Q: What does PBEsol give for AgRbCl2 (P-3m1)?
A: The directionally averaged hole effective mass (harmonic mean) is 1.410 m_e.

Task: estimate the r²SCAN result for L21 AlFe2V (uniaxial strain ε = -4.5% along [001]).
Answer: volume per atom 11.0 A^3/atom

Q: What does PET-OMat-S (machine-learned potential) give for CoRu2Si6 (P-3m1)?
A: The volume per atom is 14.5 A^3/atom.

Task: estimate the WC result for Bi2Se3 (R-3m).
Answer: near-Fermi-level density of states (DOS, window half-width ≈ 0.2 eV) 0.252 states/eV per atom

Q: What does RPBE give for Ti2MnRh (P4/mmm) (remark: doubtful)?
A: The near-Fermi-level density of states (DOS, window half-width ≈ 0.2 eV) is 0.264 states/eV per atom.

Q: What does PBEsol+D3(BJ) give for ordered CdTe0.5Se0.5 (P-4m2) (under biaxial strain of -1.2% in the (110) plane)?
A: The computed minimum direct energy gap is 0.310 eV.

Q: What does r²SCAN give for cubic perovskite TiPbO3?
A: The volume per atom is 12.2 A^3/atom.
Experimentally, TiPbO3 (P4mm) has a volume of 12.63 Å³/atom (diffraction).

Q: What does PBE give for ZrOHCl (Pmm2) (+1.6% biaxial strain in the (001) plane)?
A: The near-Fermi-level density of states (DOS, window half-width ≈ 0.2 eV) is 0.576 states/eV per atom, the average Fermi velocity is 2.116 10⁵ m/s, the strain-induced change in total energy is 3.703 meV per atom and the direction-averaged in-plane stress σ_ip (positive for tension) is 2.820 GPa.

Q: What does PET-MAD-S 1.6 (machine-learned potential) give for Ti2W3 (C2/m)?
A: The compression modulus is 191 GPa.

Task: estimate the rev-vdW-DF2 result for SiSbBr (P3m1).
Answer: density 4.766 g/cm³, mean nearest-neighbour (NN) spacing 2.753 Å, lattice parameter a 3.989 Å, lattice parameter c 5.807 Å and mean bond length between the Br site and its 3 nearest neighbours 3.037 Å

Q: What does LDA give for Sn5Si3 (P-43m)?
A: The lowest Γ-point phonon frequency excluding acoustic modes (imaginary reported as negative) is 56.41 cm^-1.

Task: estimate the PET-OMat-S (machine-learned potential) result for SnFe4Ti2C (P4/mmm) (under biaxial strain of -1.2% in the (100) plane).
Answer: volume per atom 11.7 A^3/atom

Task: estimate the PET-OMat-S+D3(BJ) (machine-learned potential) result for Ti2ZrPb3O9 (Pmm2) (biaxially strained by -4.5% in the (010) plane, cell otherwise fixed).
Answer: strain-induced change in total energy 46.30 meV per atom and direction-averaged in-plane stress σ_ip (positive for tension) -14.07 GPa

Q: What does PBEsol give for Y2PTe2Se (P-3m1) (on the lattice of Y2PTe2S)?
A: The near-Fermi-level density of states (DOS, window half-width ≈ 0.2 eV) is 1.060 states/eV per atom.

Q: What does PET-MAD-S 1.6 (machine-learned potential) give for In5IrLa (P4/mmm) (biaxially strained by +1.6% in the (001) plane, cell otherwise fixed)?
A: The strain-induced change in total energy is 5.408 meV per atom and the direction-averaged in-plane stress σ_ip (positive for tension) is 2.185 GPa.

Q: What does PET-MAD-S 1.6 (machine-learned potential) give for LaSr (P-6m2) (remark: without LO-TO splitting)?
A: The highest phonon wavenumber at q = 0 (without LO–TO splitting) is 103 cm^-1.